DFT results

1. Hg₃ZnS₂Te₂ (space group Pmm2, orthorhombic), (001) plane strained biaxially by -2.4%: r²SCAN+D3(BJ) volume 27.8 Å³/atom
2. La2RuSe (space group P4/mmm): GGA-PBEsol volume 25.7 Å³/atom
3. BeCd3Te4 (space group Pmm2): PET-MAD-S 1.6 (machine-learned potential) volume 31.5 Å³/atom
4. Ca-Pt-Ga compound CaPtGa₆ (space group P4/mmm, tetragonal): MACE-MPA-0 (machine-learned potential) volume 19.7 Å³/atom
5. K₂Rb₂SeSO₆ (space group P3m1, trigonal): SevenNet-0 (machine-learned potential) volume 21.2 Å³/atom
6. gold tin antimonide (Au₂SnSb₂) (space group C2/m, monoclinic): PET-OMAD-S (machine-learned potential) volume 23.5 Å³/atom
7. potassium thorium bromide (K₂ThBr₆) (space group P3̄1m, trigonal), -1% [112̄0] uniaxial strain: rVV10 volume 38.7 Å³/atom
8. Ga3PAs2 (space group Imm2): GGA-PBEsol volume 21.8 Å³/atom
9. barium palladium aluminum silicide (BaPdAlSi₂) (space group I4̄m2, tetragonal): GGA-PBEsol volume 19.5 Å³/atom
10. scandium sulfide (Sc₂S₃) (space group C2/c, monoclinic): r²SCAN volume 21.3 Å³/atom
11. Bi2Si2O7 (space group C2/m), at 12 GPa: mBEEF volume 12.4 Å³/atom
12. Sr2Ru4GaGeAs2 (space group Amm2): r²SCAN+SOC volume 19.3 Å³/atom
13. ordered Si₀.₅Ge₀.₅ (space group C2/m, monoclinic): GFN1-xTB (tight binding) volume 23.1 Å³/atom
14. Pb₄HgSTe₄ (space group R3m, rhombohedral): PET-OMAD-S (machine-learned potential) volume 40.2 Å³/atom
15. Hf3TiC2N2 (space group Pmm2): GGA-PBEsol volume 11.4 Å³/atom
16. tin silicide (SnSi₂) (space group I4̄m2, tetragonal): PET-OMat-S (machine-learned potential) volume 25.1 Å³/atom
17. Mg2BN2Cl (space group C2/c): HSE volume 15.0 Å³/atom; vs measured: Mg2BN2Cl (Pbca): volume 14.26 Å³/atom (diffraction)
18. LiCaCl3 (space group R3c): optB88-vdW volume 23.1 Å³/atom
19. InGaSSe₂ (space group Cc, monoclinic): DFT-LDA volume 28.9 Å³/atom
20. ruthenium copper platinum oxide (Ru₂CuPtO₈) (space group Immm, orthorhombic), (100) plane strained biaxially by -1.5%: HSE volume 10.0 Å³/atom
21. K₃OCl (space group P4/mbm, tetragonal): GGA-PBEsol volume 26.3 Å³/atom
22. zinc-blende BeO: r²SCAN+D3(BJ) volume 6.9 Å³/atom; vs measured: BeO (P63mc): volume 6.90 Å³/atom (diffraction)
23. PtCu3 (space group Pmmm): EAM (force field) (remark: doubtful: it relaxed to a cell whose proportions differ from the given one's by over 8%) volume 11.9 Å³/atom
24. ordered Ga₀.₆₂₅Al₀.₃₇₅Sb (space group P3m1, trigonal): r²SCAN volume 29.1 Å³/atom